With MS2, we obtain for cesium chloride (CsCl) [P63/mmc] a volume of 53 Å³/atom. In experiments on CsCl (Pm-3m), the volume is 34.84 Å³/atom (diffraction).
With MACE-MPA-0 (machine-learned potential), we obtain for ZrVN2 [P4/mmm] a formation energy of -1.3 eV/atom.
Calculations on VRuO4 [Cmmm] (on the lattice of NbRuO4) with r2SCAN yield a magnetic moment of 0.5 μB/atom.
With PBE, we obtain for barium molybdenum oxide (Ba3Mo2O7) [I4/mmm] ((110)-plane biaxial strain: -3%) a density of states within about 0.4 eV of the Fermi level of 0.345 states/eV per atom.